DFT results

With Boltzmann equation in r2SCAN, we obtain for PbY2Te4 (P2/m) a proportion of κL due to wave-like phonon tunnelling at 300 K (Boltzmann equation, r2SCAN) of 8.25 %, a max/min LTC anisotropy at 300 K (DFT-r2SCAN + BTE) of 1.81, a lattice thermal conductivity along the least conductive direction at 300 K (BTE, r2SCAN) of 0.81 W/(m·K), a mean ratio of phonon line width to phonon frequency at 300 K (DFT-BTE, r2SCAN) of 3.17 % and an average lattice thermal conductivity at 300 K (r2SCAN) of 1.2 W/(m·K).
Calculations on NbTaO2N2 (P21) with r2SCAN yield a shear modulus of 133 GPa and a Young's modulus E of 343 GPa.
Calculations on TiMg4N4 (P-1) with r2SCANh, of the electrons alone, at long wavelengths yield a birefringence of 0.073 and a refraction index of 2.263.
Calculations on ZnGa2SnP4 (I-42m) with r2SCAN yield a maximum directional lattice thermal conductivity at 300 K from the Boltzmann transport equation with r2SCAN of 51.65 W/(m·K).
Calculations on fluorite-type RaF2 with HSE06 yield a computed minimum direct band gap of 8.16 eV and a computed SOC-corrected band gap of 7.62 eV.
Calculations on La7Ta3W4O30 (P-1) with HSE06 yield an average volume per atom of 13.2 Å³ per atom.
With vdW-DF3-opt2, we obtain for Ba2Tl (I4/mmm) a mass density of 5.89 g/cm^3, a decomposition energy (negative if stable) of 7 meV per atom and a D(EF) of 0.65 per eV per atom.
Calculations on GeTe2 (P21/c) with r2SCAN+rVV10 yield an incompressibility of 15 GPa.
With r2SCAN, we obtain for RbGeB3O7(120) surface (Pna21) (remark: perhaps lowered by a distortion) a surface energy per unit area of 0.45 J m⁻².
With PBEsol, we obtain for Lu2AgHg (Fm-3m) an average volume per atom of 22.3 Å³ per atom.
Calculations on SnZnZr6 (Pm-3) with r2SCAN yield an average volume per atom of 21.6 Å³ per atom.
With r2SCAN, we obtain for K3GaF6 (Fm-3m) a formation energy from the elements of -3.04 eV atom⁻¹.
With r2SCANh, we obtain for Nb2Ti6La5Li3O26 (P2) (remark: without LO-TO splitting) a highest optical phonon frequency at Γ of 921 cm⁻¹.
Calculations on SnPdBa (P21/c) with r2SCAN yield a Fermi velocity (RMS average) of 4.47 10⁵ m/s, a plasma energy along the a direction of 2.40 eV, a plasma frequency for light polarized along b of 1.69 eV and an unscreened plasma frequency along c of 2.24 eV.
Calculations on Ge2Te3 (P-31m) with vdW-DF3-opt2 yield a mass density of 5.99 g/cm^3, a decomposition energy (negative if stable) of 53 meV per atom and a D(EF) of 0.43 per eV per atom.
Calculations on β-Ga with r2SCAN yield an average volume per atom of 18.1 Å³ per atom. Experiment gives it a volume of 18.54 Å³/atom (248 K, diffraction).